{"compound": "AlN", "method": "r2SCAN+rVV10", "bulk modulus [GPa]": 212, "measured": "bulk modulus = 207.9 GPa (hexagonal)"}
{"compound": "tetragonal LiZnPS4", "space_group": "I-4", "method": "HSE06", "computed band gap [eV]": 3.80, "measured": "band gap = 3.38 eV (powder, optical gap)"}
{"compound": "Li3Zn2F7", "space_group": "Cmc21", "method": "r2SCAN", "energy of formation [eV per atom]": -2.85}
{"compound": "tetragonal ordered Hf0.5Ti0.5N", "space_group": "P4/mmm", "method": "r2SCAN+DMFT at 600 K with no U on the anions, paramagnetic, from the conductivity under 0.5 eV", "plasma energy of the conductivity under 0.5 eV by DMFT [eV]": 7.31}
{"compound": "tetragonal BaAlGeF", "space_group": "P4/nmm", "method": "r2SCAN+rVV10", "bulk modulus [GPa]": 56}
{"compound": "hexagonal ZrFe6Ge6", "space_group": "P6/mmm", "system": "(0001) surface", "method": "r2SCAN", "surface energy [J/m²]": 1.37}
{"compound": "GeTe3", "space_group": "Pmm2", "method": "HSEsol", "computed band gap [eV]": 0.00}
{"compound": "ReSi", "space_group": "P213", "method": "r2SCAN", "density [g/cm³]": 13.14, "energy above competing phases [meV/atom]": 53, "cohesive energy [eV/atom]": 6.31, "states at Fermi level [per eV per atom]": 0.62, "measured": "density = 13.1 g/cm³ (FeSi type (B20), X-ray)"}
{"compound": "hexagonal TiNiGa", "space_group": "P-62m", "method": "PBEsol", "density [g/cm³]": 7.27, "energy above competing phases [meV/atom]": -35, "states at Fermi level [per eV per atom]": 0.69}
{"compound": "YCoAl2", "space_group": "Cmcm", "method": "r2SCAN", "resistivity at 300 K of a square wire 8 nm wide in r2SCAN, with any correction for spin-orbit coupling [μΩ cm]": 34.2, "Drude lifetime of the electrons at 300 K in r2SCAN, with any correction for spin-orbit coupling [fs]": 10.0, "phonon-limited resistivity at 77 K by Ziman's formula in r2SCAN, with any correction for spin-orbit coupling [μΩ cm]": 4.88, "plasma energy in r2SCAN, with any correction for spin-orbit coupling [eV]": 3.69, "rise of the phonon-limited resistivity with temperature at 300 K in r2SCAN, with any correction for spin-orbit coupling [% per K]": 0.375, "ratio of the highest to the lowest resistivity by direction in r2SCAN, with any correction for spin-orbit coupling": 2.51}
{"compound": "orthorhombic Zr4BN", "space_group": "Cmmm", "method": "r2SCAN", "net moment [μB per atom]": 0.00}
{"compound": "orthorhombic CaO3", "space_group": "Aea2", "method": "Boltzmann equation in r2SCAN+U+rVV10", "share of the lattice thermal conductivity that is tunnelling between modes at 300 K by the Boltzmann equation in r2SCAN+U [%]": 13.22, "lattice thermal conductivity in its worst direction at 300 K by the Boltzmann equation in r2SCAN+U [W/(m K)]": 2.80, "ratio of the best direction's lattice thermal conductivity to the worst's at 300 K by the Boltzmann equation in r2SCAN+U": 1.18, "mean width of the phonons, as a share of their frequency, at 300 K by the Boltzmann equation in r2SCAN+U [%]": 5.66, "mean lattice thermal conductivity in r2SCAN+U with dispersion forces at 300 K [W/(m K)]": 3.12}
{"compound": "tetragonal YNiCuSi2", "space_group": "I-4m2", "method": "r2SCAN", "computed band gap [eV]": 0.00}
{"compound": "Ni7Zn6Ge2", "space_group": "Fd-3m", "method": "r2SCAN", "shear modulus [GPa]": 58, "Young's modulus [GPa]": 155}
{"compound": "cubic Ta3Mo", "space_group": "Fm-3m", "method": "G₀W₀@r2SCAN", "lifetime of electrons at 2 eV by G0W0 [fs]": 9.5, "inelastic mean free path of electrons at 2 eV by G0W0 [nm]": 5.5, "inelastic mean free path of electrons at 5 eV by G0W0 [nm]": 0.8, "lifetime of holes at 2 eV by G0W0 [fs]": 3.4, "inelastic mean free path of holes at 2 eV by G0W0 [nm]": 1.1}
{"compound": "tetragonal Ti3Si2", "space_group": "P4/mbm", "method": "r2SCAN", "bulk modulus [GPa]": 153}
{"compound": "tetragonal GdYV2O8", "space_group": "I-4m2", "method": "r2SCAN+U", "bulk modulus [GPa]": 137}
{"compound": "Cu2WSe4", "space_group": "I-42m", "method": "r2SCAN+rVV10", "lattice thermal conductivity in its best direction at 300 K by the Boltzmann equation in r2SCAN [W/(m K)]": 6.24}
{"compound": "tetragonal Ca3YPt4", "space_group": "I4/mmm", "method": "r2SCAN", "density [g/cm³]": 9.83, "energy above competing phases [meV/atom]": 30, "cohesive energy [eV/atom]": 5.18, "states at Fermi level [per eV per atom]": 0.31}
{"compound": "anti-PbCl2-type Cs2Se", "method": "HSE06+D3", "energy of formation [eV per atom]": -1.29}
{"compound": "tetragonal Mg30CdZnO32", "space_group": "P4/mmm", "method": "r2SCANh", "density [g/cm³]": 3.93, "energy above competing phases [meV/atom]": 17}
{"compound": "tetragonal Ba4Hf3O10", "space_group": "I4/mmm", "method": "r2SCAN+rVV10", "density [g/cm³]": 7.94, "energy above competing phases [meV/atom]": 0, "cohesive energy [eV/atom]": 7.01}
{"compound": "rhombohedral NdFe3(BO3)4", "space_group": "R32", "method": "r2SCAN+U", "bulk modulus [GPa]": 178}
{"compound": "orthorhombic Co2P", "space_group": "Pnma", "method": "r2SCAN", "largest atomic moment [μB]": 1.23, "magnetisation [T]": 0.00, "size of the spin polarisation at Fermi level [%]": 0.00, "lead of parallel spins over the best other order [meV per magnetic atom]": -29}